As measured, MgSiO3 (R-3) has a highest zone-centre phonon of 802 cm⁻¹ (powder, 293 K, Raman spectroscopy).
Q: What does r2SCAN+D3(BJ) give for post-perovskite MgSiO3 (remark: without LO-TO splitting)?
A: The highest-frequency Γ mode without LO–TO splitting is 841 cm⁻¹.

Q: What does DFT-r2SCAN give for Sn2ZnMgAs4 [I-4, #82] (remark: without LO-TO splitting)?
A: The highest-frequency Γ mode without LO–TO splitting is 305 cm⁻¹.

Q: What does optPBE-vdW give for AgPd2V [P4/mmm, #123] (remark: without LO-TO splitting)?
A: The highest-frequency Γ mode without LO–TO splitting is 258 cm⁻¹.

Q: What does DFT-r2SCAN give for Sc2Ti4O11 [C2/m] (remark: without LO-TO splitting)?
A: The highest-frequency Γ mode without LO–TO splitting is 941 cm⁻¹.

Q: What does DFT-HSE06 give for Al10NbW [P312, #149] (remark: without LO-TO splitting)?
A: The highest-frequency Γ mode without LO–TO splitting is 402 cm⁻¹.

Q: What does DFT-r2SCAN give for FeAl [Imma] (at 6 GPa) (remark: doubtful: the cells may differ in a second way, such as a distortion that only some of them made, so their differences needn't come from the stated change; without LO-TO splitting)?
A: The highest-frequency Γ mode without LO–TO splitting is 383 cm⁻¹.

Q: What does DFT-PBEsol give for Sc6O [P-31m, #162] (ε = -4.5% along [0001], all other strain components zero) (remark: without LO-TO splitting)?
A: The highest-frequency Γ mode without LO–TO splitting is 404 cm⁻¹.

Task: estimate the DFT-PBEsol result for K2SCl6 [C2/m] (remark: without LO-TO splitting).
Answer: highest-frequency Γ mode without LO–TO splitting 359 cm⁻¹

Q: What does DFT-r2SCAN give for MgP2O6 [P-31m, #162] (remark: without LO-TO splitting)?
A: The highest-frequency Γ mode without LO–TO splitting is 905 cm⁻¹.

Q: What does r2SCAN+rVV10 give for WAg2S4 [I-42m, #121] (uniaxial strain ∥ [100]: +2%) (remark: without LO-TO splitting)?
A: The highest-frequency Γ mode without LO–TO splitting is 452 cm⁻¹.

Q: What does DFT-HSE06 give for CoW2Ta2 [I4/mmm, #139] (remark: not the ground state; without LO-TO splitting)?
A: The highest-frequency Γ mode without LO–TO splitting is 218 cm⁻¹.

Q: What does DFT-PBEsol give for VB2 [R-3m, #166] (uniaxial strain ∥ [0001]: -0.8%) (remark: without LO-TO splitting)?
A: The highest-frequency Γ mode without LO–TO splitting is 1004 cm⁻¹.